DFT results

Formula  Space group  System  Functional  Remark  Result  lab value
Ba9Ge4O  I4/m  +0.5% uniaxial strain along [001]  optPBE-vdW  doubtful: the gap is so narrow that the bands may be crossed or inverted  calculated minimum direct energy gap 0.237 eV  -
CsAlS₂  R3̄m  -  HSE06  -  calculated minimum direct energy gap 3.405 eV; directionally averaged hole effective mass (harmonic mean) 0.674 m0  -
C₁₄H₂₂Cl₂Cu₂N₄O₂  P1̄  at 2 GPa  DD-RSH-CAM  -  calculated minimum direct energy gap 2.474 eV  -
Y₄N₂STe₂  C2/m  +1.6% uniaxial strain along [001]  r²SCAN  -  calculated minimum direct energy gap 1.365 eV  -
GaVO₄  Pnc2  on the lattice of GaNbO4  DD-r2SCANH  -  calculated minimum direct energy gap 3.241 eV  -
LiBa₄Bi₃O₁₂  Im3̄m  -1% uniaxial strain along [111]  B3PW91  -  calculated minimum direct energy gap 2.400 eV  -
BAl₆P₂As₅  Imm2  -0.5% biaxial strain in the (001) plane  HSE06  -  calculated minimum direct energy gap 1.462 eV  -
Mo2S2SeTe  P3m1  -  HSE03  -  calculated minimum direct energy gap 1.388 eV  -
ScSiGeTaO₈  I4̄m2  +1.6% biaxial strain in the (001) plane  B3LYP  -  calculated minimum direct energy gap 5.927 eV  -
3R delafossite YCuO₂  -  +2.4% biaxial strain in the (10-10) plane  HSE06  -  calculated minimum direct energy gap 4.112 eV; E_strained − E_unstrained 13.32 meV/atom; average of the two in-plane principal stresses (tension taken as positive) 5.909 GPa  -
Na₂YSbTe₄  P2/m  -  PBEsol  -  calculated minimum direct energy gap 1.207 eV  -
ordered In₀.₂Ga₀.₄Al₀.₄P  C222₁  -  PBEsol  -  calculated minimum direct energy gap 1.482 eV  -
Lu₃IrO₆  R3̄  on the lattice of Sc3IrO6  B3PW91  -  calculated minimum direct energy gap 4.446 eV  -
ordered RhSbSe₀.₂₅S₀.₇₅  R3  +1.5% biaxial strain in the (0001) plane  SCAN0  -  calculated minimum direct energy gap 2.684 eV  -
BiInF₆  R3̄  -  PBEsol  doubtful: it relaxed to a cell whose proportions differ from the given one's by over 8%  calculated minimum direct energy gap 4.457 eV  -
Ba₂CuAg₃O₄  C2/m  -1.2% biaxial strain in the (001) plane  r²SCAN  -  calculated minimum direct energy gap 2.018 eV  -
delafossite CuAlO₂  R3̄m  -  HSE06  -  calculated minimum direct energy gap 4.021 eV  -
Mg₂Ge₅ZnO₈  P4mm  at 0.5 GPa  B3LYP  -  calculated minimum direct energy gap 2.441 eV; optical transition energy (median) 7.466 eV  -
C₄H₆As₁₀  P2₁/c  at 1 GPa  HSE06+D3(BJ)  -  calculated minimum direct energy gap 0.461 eV  -
CaScAgTe₃  Cmcm  -  PBE0-1/3  -  calculated minimum direct energy gap 2.303 eV  -
Hf2Te3SCl4  Cm  -  GW (G0W0 from r2SCAN)  -  calculated minimum direct energy gap 1.957 eV  -
β-cristobalite SiO2  I-42d  -  DD-r2SCANH  -  calculated minimum direct energy gap 10.57 eV  SiO2 (P42/mnm): optical gap = 8.75 eV (single crystal, 290 K, optical absorption threshold)
SrAg2SeTe  P3m1  -3% biaxial strain in the (10-10) plane  r2SCAN+SOC  -  calculated minimum direct energy gap 0.657 eV  -
Ga₂AlPAs₂  Imm2  -3% biaxial strain in the (010) plane  GLLB-SC  -  calculated minimum direct energy gap 1.782 eV  -
AsOFCl₂  P2₁/c  at 4 GPa  N12-SX  -  calculated minimum direct energy gap 4.869 eV  -
Al2B4As3PSb2  Cm  -3% uniaxial strain along [010]  r²SCAN  -  calculated minimum direct energy gap 0.576 eV  -
CaZnAsI  R3̄m  +3.6% shear strain between [1-100] and [0001]  HSE06+D3(BJ)  -  calculated minimum direct energy gap 1.542 eV  -
SiF₄  C2/c  on the lattice of GeF4  HSE06+D3  -  calculated minimum direct energy gap 10.28 eV  -
Na₃TaF₈  C2/c  +2% biaxial strain in the (100) plane  GLLB-SC  -  calculated minimum direct energy gap 8.515 eV  -
YScInN₃  Imm2  -0.75% uniaxial strain along [001]  HSE06  -  calculated minimum direct energy gap 2.788 eV  -
C₄H₆O₂  P2₁/c  at 1.5 GPa  RS-DDH  -  calculated minimum direct energy gap 9.049 eV  -
PbGe₃O₈  C2/m  on the lattice of SnGe3O8  WC  -  calculated minimum direct energy gap 0.839 eV  -